pyrochlore Y2Hf2O7 in Fd-3m; r²SCAN; mass density: 7.514 g/cm3; mean nearest-neighbour (NN) spacing: 2.120 Å; a-axis length: 10.46 Å; average Y-site bond length (8 nearest neighbors): 2.445 Å
NbW3 in Fm-3m; LDA; density of electronic states g(E) within roughly 0.2 eV on either side of the Fermi level: 0.408 states/eV per atom; Fermi-surface average of vF: 8.127 10⁵ m/s; G_VRH: 134.2 GPa; polycrystalline Young's modulus (Hill): 350.5 GPa; second-order elastic constant C11: 515.1 GPa; second-order elastic constant C12: 192.5 GPa
CoCu2SiSe4 in I-42m; HISS (remark: not the ground state); calculated band gap Eg: 2.12 eV
PbAt2 in P63mc, +2.4% uniaxial strain along [11-20]; mTASK; calculated band gap Eg: 2.96 eV
MgSn2HgTe4 in P2/m; HSE; calculated band gap Eg: 0.00 eV
GaInS2 in R3m; LDA; volume per atom: 20.3 Å^3/atom
HfAuGa in F-43m; HSE12; max. Γ phonon freq. (computed cell): 198.8 cm-1
Sc2Hf2O7 in C2/m; HSE; calculated band gap Eg: 6.09 eV
AgBiO2 in P2_1/m; HSE; calculated minimum direct band gap: 2.976 eV
Mg3ZnO4 in C2/m, -0.75% biaxial strain in the (100) plane; GGA-PBEsol (remark: without LO-TO splitting); ω_max(Γ): 557 cm-1
CaCrF6 in R-3m; GGA-PBEsol (remark: without LO-TO splitting); ω_max(Γ): 630 cm-1
CaLaAg2As2 in P-3m1; r²SCAN; formation energy: -0.89 eV/atom
cubic BAs in F-43m, -2% uniaxial strain along [001]; SCAN+rVV10; calculated band gap Eg: 0.99 eV; vs observed: unstrained BAs (zincblende, F-43m): band gap 1.82 eV
CdHfF6 in Fm-3m; HSE; calculated minimum direct band gap: 8.336 eV
In3PAs2 in I-4m2; PBE0; calculated band gap Eg: 1.23 eV; vs observed: In3PAs2 (alloy, F-43m): band gap 0.7 eV (0 K, transmission edge and photoluminescence)
LaYCu4 in F-43m; SevenNet-0 (machine-learned potential); longitudinal sound velocity vl (polycrystalline): 3.540 km s⁻¹; vt (polycrystal): 1.201 km s⁻¹; elastic Debye temperature θD: 155.0 K
AuSbS2 in P-1; GGA-PBEsol; a-axis length: 5.496 Å; b-axis length: 6.468 Å; c-axis lattice parameter: 6.470 Å; mass density: 6.288 g/cm3; mean nearest-neighbour (NN) spacing: 2.331 Å; mean Sb–neighbor distance (4 nearest neighbors): 2.604 Å
CdHgZn2Se4 in P-42m; r²SCANh; calculated minimum direct band gap: 1.309 eV
AgIn2SbS2 in I-4m2; GGA-PBEsol (remark: without LO-TO splitting); ω_max(Γ): 272 cm-1
SrHg3Ga in I4mm, uniaxially strained by -0.75% along [100]; GGA-PBEsol; volume per atom: 24.5 Å^3/atom
Fe2Co4NiPtB4 in Amm2; rMS-RPBEl; net spin moment: 0.91 μB/atom
Sc2Ga3N5 in Imm2; TPSSh; calculated band gap Eg: 3.23 eV
InAl4Sb3As2 in I-4m2; PET-OMAD-S (machine-learned potential); G_VRH: 28.83 GPa; polycrystalline Young's modulus (Hill): 73.42 GPa; second-order elastic constant C11: 98.78 GPa; second-order elastic constant C12: 22.37 GPa; second-order elastic constant C13: 40.93 GPa; second-order elastic constant C33: 79.63 GPa
Na2MgHgF6 in R3; r²SCAN; formation energy: -2.80 eV/atom
Sn2GeSi7 in Imm2; r²SCAN (remark: doubtful: the gap is so narrow that the bands may be inverted); me*: 0.30 m_0
InBiO4 in P2/c; MACE-MPA-0 (machine-learned potential); min. optical phonon freq. at Γ (imag. as negative): 94.87 cm-1
Sb4Se4BrCl3 in P3m1, -3.6% uniaxial strain along [1-100]; MACE-MPA-0+D3(BJ) (machine-learned potential); min. optical phonon freq. at Γ (imag. as negative): 26.73 cm-1
PtSeTe in P-3m1; rVV10; volume per atom: 24.0 Å^3/atom
HfReSe2Te2 in P-6m2; HSE (remark: doubtful: it includes the strain energy of another functional's geometry); formation energy: -0.36 eV/atom
In3AlAs2P2 in P3m1; GGA-PBEsol; formation energy: -0.25 eV/atom
CsKC8N6 in Cm; GGA-PBEsol; G_VRH: 3.65 GPa; polycrystalline Young's modulus (Hill): 9.78 GPa; max. Γ phonon freq. (computed cell): 2241 cm-1; ν_VRH: 0.341; longitudinal sound velocity vl (polycrystalline): 2.940 km s⁻¹; vt (polycrystal): 1.444 km s⁻¹
KHBr2 in R-3m; PET-OMat-S (machine-learned potential); bulk elastic modulus: 9 GPa